[HSE06] zeta-diniobium pentoxide: computed widest gap near the Fermi level = 4.040 eV, computed gap between filled and empty levels = 4.040 eV [experiment: Nb2O5 (phase not stated): band gap = 3.48 eV]
[r2SCAN+SOC] BaCaGeS4 (P21/m), neutral Ge-on-Ca antisite, 56-atom cell: computed widest gap near the Fermi level = 2.717 eV, computed gap between filled and empty levels = 2.717 eV
[LC-ωPBE] TiS3 (titanium trisulphide) (P2_1/m): computed widest gap near the Fermi level = 5.809 eV, computed gap between filled and empty levels = 5.809 eV [experiment: band gap = 1.0 eV]
[rMGGAC] CdS (cadmium monosulfide) (R3m): computed widest gap near the Fermi level = 2.229 eV, computed gap between filled and empty levels = 2.229 eV [experiment: CdS (phase not stated): band gap = 2.4 eV (bulk crystal)]
[SCAN] Li3TaO4 (P2/c), neutral Li vacancy (site 6 of 6), 48-atom cell: computed widest gap near the Fermi level = 4.743 eV, computed gap between filled and empty levels = 0.000 eV [experiment: undoped Li3TaO4 (alloy, Fm-3m): band gap = 4.65 eV]
[HSE06] Fr2LuAgBr6 (I4/mmm), Cl_Br, 1 in 18: computed widest gap near the Fermi level = 4.287 eV, computed gap between filled and empty levels = 4.287 eV
[HSE06] Sr2SnO4 (P42/ncm), As substituting for O (site 3 of 3), 1 in 16: computed widest gap near the Fermi level = 2.555 eV, computed gap between filled and empty levels = 0.000 eV [experiment: undoped Sr2SnO4 (Cmce): optical gap = 4.6 eV (roughly, at an unstated temperature, by optical absorption)]
[evGW0@r2SCAN] zinc-blende indium monophosphide (F-43m), neutral O_i, 32-atom cell: computed widest gap near the Fermi level = 1.170 eV, computed gap between filled and empty levels = 1.170 eV [experiment: undoped InP (sphalerite, F-43m): band gap = 1.3 eV]